Simulation summary

According to PBEsol, the Mg-Pd compound MgPd5 in Cmmm (under 3 GPa pressure) has a density of electronic states g(E) within roughly 0.2 eV on either side of the Fermi level of 1.015 states/eV per atom. According to evGW0@PBEsol, 1T-HfS2 in P-3m1 (under 2 GPa pressure) has a calculated band gap of 1.9 eV. Experimentally, HfS2 (P-3m1) has a band gap of 1.96 eV (n-type). According to HISS, γ-Nb4N3 in I4/mmm has a calculated band gap of 0.0 eV. In the lab, NbN0.75 (alloy) shows a band gap of 0 eV (metallic, no gap). According to OFR2, YPd2Al in P63/mmc (+3.38% shear strain between [11-20] and [1-100]) has a calculated band gap of 0.0 eV. At the SevenNet-0 (machine-learned potential) level, SiO2 in C2/m shows an average volume per atom of 9 A^3/atom. In the lab, SiO2 (P3221) shows a volume of 12.54 Å³/atom (diffraction). According to r2SCAN, the titanium nitride Ti4N in Cmmm has an average volume per atom of 15 A^3/atom. At the r2SCAN level, the magnesium thallium bismuth chloride MgTlBiCl6 in P312 (-2.4% biaxial strain parallel to (11-20)) shows a softest optical mode frequency at q = 0 (negative if unstable) of 19.21 cm-1, an average high-frequency dielectric constant of 3.342 and a directionally averaged long-wavelength refractive index of 1.828. According to r2SCAN, the Ru-Ni-Zn compound RuNi2Zn3 in P4/mmm has an average volume per atom of 12 A^3/atom. At the HSE06 level, the Cr-Al compound Cr5Al in P4/mmm (remark: doubtful) shows a net magnetic moment μ of 0.5 μB per atom. According to r2SCAN, KCu4P3 in R-3m has a unit-cell parameter a of 3.837 Å, a c-axis length of 32.53 Å, a crystal density of 4.639 g/cc and an average nearest-neighbour interatomic distance of 2.395 Å. At the r2SCAN level, the Lu-Ir compound LuIr in P63/mmc (uniaxial strain ε = -1.2% along [0001]) shows a mean ε_trans of 0.644 %. According to HSE03, the Pd-Ni-Zn compound PdNi2Zn in P4/mmm has a calculated band gap of 0.0 eV. According to HSE06, the potassium zinc nickel selenide K4ZnNiSe4 in C2/m has a crystal density of 3.629 g/cc, an average nearest-neighbour interatomic distance of 2.800 Å, a unit-cell parameter a of 10.36 Å, a b-axis length of 7.614 Å, a c-axis length of 7.404 Å and an angle β between the conventional lattice vectors a and c of 110.9 deg. At the AM05 level, the niobium ruthenium oxide NbRuO4 in Cmmm shows a density of electronic states g(E) within roughly 0.2 eV on either side of the Fermi level of 0.708 states/eV per atom. According to HSE06, MgCd3S3Se in P3m1 (-1.2% biaxial strain in the (0001) plane) has a calculated band gap of 2.0 eV. According to r2SCAN, the molybdenum arsenide MoAs2 in C2/m ([001]–[010] shear strain: +6.75%) has a density of electronic states g(E) within roughly 0.2 eV on either side of the Fermi level of 0.307 states/eV per atom, an energy difference ΔE with respect to the unstrained lattice of 17.99 meV atom⁻¹ and a σ_shear of 4.936 GPa.